First-principles data

crystal  space group  case  measured  functional  volume [Å³/atom]
SnTa2O6  Pnma  -  SnTa2O6 (Cc): volume = 12.85 Å³/atom (diffraction)  DFT-r2SCAN  13.8
orthorhombic NiGeO4  Cmmm  -  -  DFT-r2SCAN  9.0
L12 Fe3Al  -  -  -  DFT-r2SCAN  12.1
CuAuO3  Cc  -  -  DFT-r2SCAN  11.5
orthorhombic Tl2NiMnO6  Ibca  -  -  r²SCAN+U  12.2
orthorhombic IrAsS  Pca21  -  -  r²SCAN+rVV10  16.2
trigonal TiSiC2  P3m1  -  -  DFT-r2SCAN  10.4
monoclinic Pb7Bi4Te11Se2  C2/m  -  -  r²SCAN+rVV10  33.9
Sr3PbO4  Pm-3m  -  -  DFT-r2SCAN  17.3
orthorhombic Ac2CuSbTe2Se3  Pnma  -  -  DFT-r2SCAN  28.9
orthorhombic Cs2SrCdBiAs  Pmc21  -  -  PBE0  36.8
rhombohedral HgSbAs  R3m  -  -  r²SCAN+rVV10  28.7
orthorhombic BaTiO3  -  -  volume = 12.87 Å³/atom (diffraction)  r²SCANh  12.9
cubic Cu3Ge2Si3P6  I-43m  -  -  DFT-r2SCAN  17.1
triclinic Li2HoYMg2W2N8  P1  -  -  DFT-r2SCAN  13.6
rhombohedral PtSe2  R-3m  -  PtSe2 (P-3m1): volume = 20.18 Å³/atom (diffraction)  r²SCAN+D4  22.8
monoclinic ZnWO4  -  -  volume = 11.07 Å³/atom (293 K, diffraction)  DFT-r2SCAN  10.9
orthorhombic YGeH  Cmcm  -  -  vdW-DF-cx  15.1
trigonal Pb2Bi  P-3m1  -  -  DFT-r2SCAN  31.3
monoclinic Te2Se  P2/c  -  -  r²SCANh  36.5
hexagonal Mg2NiAl3  P63/mmc  -  -  DFT-PBEsol  16.1
tetragonal Ta4MoC4  I4/m  -  -  DFT-r2SCAN  11.9
NaV2Te4  C2/m  -  -  DFT-PBEsol  24.7
cubic SiB4As3  P-43m  -  -  DFT-r2SCAN  13.5
tetragonal GeTe4  I-42d  -  -  r²SCAN+rVV10  35.0
orthorhombic KAuS  Cmcm  -  volume = 26.89 Å³/atom (diffraction)  DFT-r2SCAN  27.6
hexagonal BaMgBe4  P6/mmm  non-spin-polarized  -  DFT-r2SCAN  17.8
monoclinic Zr3TaO3NS4  C2/m  -  -  DFT-r2SCAN  13.6
rhombohedral Co3Ga3O8  R-3m  -  -  DFT-r2SCAN  10.1
cubic Zr2Rh6B  Fm-3m  -  -  DFT-r2SCAN  14.3
monoclinic Al2S3  Cc  -  -  DFT-r2SCAN  21.8
triclinic C29H4  P-1  -  -  r²SCAN+rVV10  8.2